DFT results

Task: estimate the DFT-PBE result for a neutral F vacancy (site 2 of 4) in NaSb3F10 in P63 (28-atom cell).
Answer: total spin moment per cell 1 μ_B

Q: What does DFT-r2SCAN give for ScCdAlO<sub>4</sub> in R3m?
A: The calculated VBM–CBM gap is 2.5 eV.

Q: What does PET-OMAD-S (machine-learned potential) give for the (001) facet of ScGaN<sub>2</sub> in Fd-3m (6.5 Å film)?
A: The surface energy γ is 1.0 J/m².

Q: What does DFT-PBEsol give for the (100) surface of NbWO4 in Cmmm (14.0 Å film)?
A: The DOS near E<sub>F</sub> (about ±0.2 eV) is 0.514 states/eV per atom.

Q: What does DFT-r2SCAN give for the (001) facet of alpha-magnesium hydride (4.5 Å film)?
A: The electron affinity (EA) is 1.5 eV.

Q: What does revPBE give for a neutral Bi antisite on the Te site in a sheet of Bi<sub>2</sub>Te<sub>2</sub>Se (35-atom cell, from the pure elements) (remark: doubtful: it includes the strain energy of another functional's geometry)?
A: The energy of formation is 1.4 eV.

Q: What does SevenNet-0+D3(BJ) (machine-learned potential) give for Li<sub>8</sub>Ge<sub>2</sub>SO<sub>7</sub> in Pm?
A: The incompressibility is 72 GPa.

Q: What does DFT-PBE give for the (100) facet of alpha-cristobalite-like carbon dioxide (10.2 Å film)?
A: The IP is 9.3 eV.

Q: What does HSE03 give for the (10-10) facet of WZ indium phosphide (10.9 Å film)?
A: The calculated VBM–CBM gap is 1.5 eV.
Experimentally, InP (P63mc) has a band gap of 1.42 eV (nanostructure, 300 K, photoluminescence).

Task: estimate the DFT (LDA) result for O substituting for F in Cu2NF in P-4m2 (25% O).
Answer: DOS near E<sub>F</sub> (about ±0.4 eV) 0.369 states/eV per atom

Q: What does SevenNet-l3i5 (machine-learned potential) give for Na<sub>2</sub>Zn<sub>2</sub>O<sub>3</sub> in P4<sub>3</sub>2<sub>1</sub>2?
A: The formation energy from the elements is -1.4 eV atom⁻¹.

Task: estimate the DFT-PBE result for ScAl2InO6 in R3 (remark: doubtful: it includes the strain energy of another functional's geometry).
Answer: mixing energy relative to ScIn<sub>3</sub>O<sub>6</sub> and ScAl<sub>3</sub>O<sub>6</sub> in the R3 structure 16.39 meV per atom

Q: What does HSE06@PBE give for the (010) facet of Ga<sub>2</sub>Al<sub>3</sub>NP<sub>4</sub> in Cm (3.7 Å film)?
A: The electron affinity (EA) is 3.2 eV.

Task: estimate the DFT-PBEsol result for a neutral As antisite on the Al site (next to 2 As and 2 P) in Al<sub>4</sub>PAs<sub>3</sub> in Pmm2 (32-atom cell, from the pure elements).
Answer: energy of formation 2.3 eV

Task: estimate the PET-OMAD-S (machine-learned potential) result for a neutral Hf monovacancy (next to 3 C and 3 N) in Hf<sub>4</sub>CN<sub>3</sub> in R-3m (32-atom cell, from the pure elements).
Answer: energy of formation 5.1 eV

Task: estimate the MACE-MPA-0 (machine-learned potential) result for ZrHfTi2N4 in C2/m.
Answer: G<sub>H</sub> 132.8 GPa, polycrystalline Young's modulus (Hill) 338.9 GPa, Γ-point frequency of the computational cell's topmost phonon branch 511.6 1/cm, mixing energy relative to ZrTi<sub>3</sub>N<sub>4</sub> and ZrHf<sub>3</sub>N<sub>4</sub> in the C2/m structure 7.875 meV per atom, isotropic Poisson ratio (VRH) 0.276 and aggregate compressional wave velocity V<sub>P</sub> 7.279 km s⁻¹